First-principles data

Q: What does PET-OMat-S (machine-learned potential) give for a neutral vacant yttrium site (Vac<sub>Y</sub>) (next to 1 As, 2 P and 3 Se) in monoclinic AsPSe<sub>2</sub>Y<sub>4</sub> (P2/m) (32-atom simulation cell, with respect to the elemental phases)?
A: The defect formation energy is 2.7 eV.

Q: What does GGA-PBEsol give for molybdenum substituting for bismuth (Mo<sub>Bi</sub>) in monoclinic AlBiCa<sub>2</sub>O<sub>6</sub> (P2<sub>1</sub>/c) (substituted fraction x = 1/4) (remark: doubtful)?
A: The net spin magnetisation per cell is 0.181 μ_B and the maximum local spin moment is 0.012 μ_B.

Q: What does r2SCAN+rVV10 give for manganese substituting for indium (Mn<sub>In</sub>) in wurtzite indium phosphide (P6<sub>3</sub>mc) (substituted fraction x = 1/18)?
A: The theoretical maximum gap around the Fermi energy is 0.938 eV and the theoretical energy gap between occupied and unoccupied states is 0.000 eV.
Measurements on InP (P63mc) find a band gap of 1.42 eV (nanostructure, 300 K, photoluminescence).

Task: estimate the PET-OMat-S (machine-learned potential) result for Au4Ag5 (I4/mmm).
Answer: formation energy from the elements -0.1 eV/atom

Task: estimate the r²SCAN result for the (110) surface of Sc4NbCo5 (P4/mmm) (8.7 Å film).
Answer: electron work function 4.1 eV

Q: What does r²SCAN give for bismuth substituting for scandium (Bi<sub>Sc</sub>) (15-fold site) in hexagonal Sc<sub>5</sub>Si<sub>3</sub> (P6<sub>3</sub>/mcm) (substituted fraction x = 1/20)?
A: The near-Fermi-level density of states (DOS, window half-width ≈ 0.4 eV) is 0.607 states/eV per atom.

Q: What does OFR2 give for weberite-type O<sub>7</sub>TaY<sub>3</sub> (C222<sub>1</sub>)?
A: The formation energy from the elements is -3.5 eV/atom.

Q: What does HISS give for the (0 0 1) face of orthorhombic MnNi<sub>5</sub>Zn<sub>6</sub> (Immm) (16.9 Å thick film)?
A: The electron work function is 4.3 eV.

Task: estimate the r2SCAN+rVV10 result for scandium substituting for arsenic (Sc<sub>As</sub>) (6-fold site) in monoclinic As<sub>2</sub>Se<sub>3</sub> (arsenic selenide) (C2/m) (substituted fraction x = 1/12).
Answer: substitution energy E<sub>sub</sub> -4.6 eV

Task: estimate the BLYP result for vanadium substituting for manganese in tetragonal MnPd<sub>5</sub>S (P4/mmm) (substituted fraction x = 1/4).
Answer: near-Fermi-level density of states (DOS, window half-width ≈ 0.4 eV) 0.558 states/eV per atom, electron spin polarization in an energy window around E<sub>F</sub> 25.72 %, net spin magnetisation per cell 16.01 μ_B and maximum local spin moment 4.213 μ_B

Task: estimate the HSE result for a neutral vacant bismuth site (Vac<sub>Bi</sub>) (site 2 of 3) in orthorhombic Ba<sub>5</sub>Bi<sub>3</sub>O (Fmmm) (supercell of 36 atoms).
Answer: theoretical maximum gap around the Fermi energy 0.494 eV

Task: estimate the DFT-LDA result for monoclinic WB<sub>2</sub> (tungsten diboride) (C2/m).
Answer: near-Fermi-level density of states (DOS, window half-width ≈ 0.4 eV) 0.279 states/eV per atom

Task: estimate the AM05 result for Hf3Rh4Ni (P4/mmm).
Answer: near-Fermi-level density of states (DOS, window half-width ≈ 0.4 eV) 0.685 states/eV per atom

Q: What does r²SCAN give for monoclinic AgCl<sub>6</sub>CrTl<sub>2</sub> (C2/m)?
A: The length of lattice vector a is 12.20 Å, the unit-cell edge length b is 7.032 Å and the unit-cell parameter c is 7.214 Å.

Task: estimate the HSEsol result for tetragonal Ni<sub>2</sub>Ta<sub>3</sub> (I4/mmm).
Answer: near-Fermi-level density of states (DOS, window half-width ≈ 0.2 eV) 0.577 states/eV per atom

Q: What does B1WC give for Mg6Zn2SeS5Te2 (Fmm2)?
A: The theoretical electronic band gap is 2.2 eV.